AgInRuH₆ (P312, trigonal), in the KInRuH₆ lattice; optB88-vdW (remark: doubtful: a control may not isolate what it is meant to, or may not be quite as described); density of states within about 0.2 eV of the Fermi level 0.141 states/eV per atom
Sr₂Si₃Al₅ (P4̄m2, tetragonal); PET-MAD-S 1.6 (machine-learned potential); lowest optical phonon at the zone centre (negative if imaginary) 73.44 cm⁻¹
La2CrCoO6 (R-3); DFT (r2SCAN); density 6.829 g/cm³; mean distance to the nearest neighbour 2.061 Å; lattice constant a 5.561 Å; lattice constant c 13.21 Å; mean distance from Co to its 6 nearest neighbours 1.990 Å; mean distance from Cr to its 6 nearest neighbours 1.966 Å
C₂F₆S (P2₁/m, monoclinic), P = 4 GPa; BEEF-vdW; calculated band gap 4.32 eV
MgAl₂Se₄ (I4̄2m, tetragonal); r²SCAN+D3(BJ); density 3.788 g/cm³; mean distance to the nearest neighbour 2.423 Å; lattice constant a 5.430 Å; lattice constant c 11.72 Å; shortest distance from Al to another atom 2.402 Å
HfTi2Ru (P4/mmm); hybrid DFT (HSE06); calculated band gap 0.00 eV
hcp Fe (P6₃/mmc, hexagonal), biaxial ε∥ = +1.5%, (112̄0) plane; r²SCAN+rVV10; volume 10.0 Å³ per atom; vs observed: unstrained Fe (Im-3m): volume 11.64 Å³/atom (10 K, diffraction)
Al2GeSe (I-42d), +3% biaxial strain in the (001) plane, other dimensions held; hybrid DFT (HSE06); calculated band gap 1.86 eV
PdSiTe (F4̄3m, cubic); DFT (PBEsol); elastic Debye temperature 179.3 K
LiK₂AlCl₆ (Fm3̄m, cubic); DFT (PBEsol); lowest optical phonon at the zone centre (negative if imaginary) -43.20 cm⁻¹; mean electronic relative permittivity 2.939; long-wavelength refractive index (mean over directions) 1.714; birefringence (extraordinary less ordinary index) 0.000
CsRbLi₂Hg₂Se₄ (Cmm2, orthorhombic); DFT (PBEsol); volume 28.6 Å³ per atom
Nb₄CuGa (I422, tetragonal); DFT (PBEsol); elastic constant C33 286.4 GPa; elastic constant C44 119.0 GPa; Poisson's ratio (Hill average) 0.284; longitudinal speed of sound in a polycrystal 6.008 km/s; transverse speed of sound in a polycrystal 3.299 km/s; elastic Debye temperature 432.9 K